Computed values

| formula | space group | system | method | remark | result | lab value |
|---|---|---|---|---|---|---|
| ZnAl$_{2}$SnO$_{6}$ | P$\bar{3}$m1 | under biaxial strain of +1.6% in the (0001) plane | PBE0 | - | calculated direct band gap 1.125 eV | - |
| CsVSe3 | C2221 | - | DFT (r2SCAN) | without LO-TO splitting | maximum zone-center phonon frequency (no LO-TO splitting) 375 cm⁻¹ | - |
| chalcopyrite-type CuPN$_{2}$ | - | - | PET-OMat-S+D3(BJ) (machine-learned potential) | - | volume per atom 9.5 A^3/atom | - |
| ordered In$_{0.2}$Ga$_{0.8}$P | R3m | -1% [0001] uniaxial strain | MACE-MPA-0 (machine-learned potential) | - | energy difference ΔE with respect to the unstrained lattice 0.841 meV atom⁻¹; uniaxial tensile stress (negative in compression) -1.221 GPa | - |
| Ba3Lu2O6 | I4/mmm | - | MACE-MPA-0 (machine-learned potential) | - | elastic modulus C$_{44}$ 32.71 GPa; Poisson's ratio (Voigt–Reuss–Hill average) 0.339; polycrystalline P-wave velocity 4.259 km/s; isotropic aggregate V$_{S}$ 2.102 km/s; θ$_{D}$ from elastic constants 265.9 K | - |
| HfTi$_{2}$Te$_{6}$ | P$\bar{3}$1m | - | rVV10 | - | volume per atom 29.1 A^3/atom | - |
| Hf2SiO | P63/mmc | - | DFT (PBEsol) | - | compression modulus 178 GPa | - |
| calcium silicon nitride | Cmce | - | DFT (r2SCAN) | - | E$_{f}$ -1.38 eV atom⁻¹ | - |
| VSn2I6 | C2/m | - | rVV10 | - | E$_{f}$ -0.83 eV atom⁻¹ | - |
| In3Ga3Sb2P4 | Cm | -1.6% biaxial strain in the (001) plane | DFT (r2SCAN) | - | volume per atom 25.0 A^3/atom | - |
| ZrNbW$_{2}$Ge$_{2}$ | P4mm | - | r2SCAN+SOC | - | density of electronic states g(E) within roughly 0.2 eV on either side of the Fermi level 0.619 states/eV per atom | - |
| NaSrCaInBr6 | R3 | - | DFT (PBEsol) | - | compression modulus 21 GPa | - |
| ZrFe5O3 | P31m | - | DFT (r2SCAN) | - | volume per atom 11.5 A^3/atom | - |
| β-titanium | - | - | PET-MAD-S 1.6 (machine-learned potential) | - | volume per atom 17.3 A^3/atom | volume = 17.68 Å³/atom (298 K, diffraction) |
| MgTlSb | P4/nmm | - | DFT (PBEsol) | doubtful | ε$_{s}$ 41.5 | - |
| PbCdSn$_{2}$Te$_{3}$Se | Pmmm | - | DFT (r2SCAN) | - | E$_{f}$ -0.39 eV atom⁻¹ | - |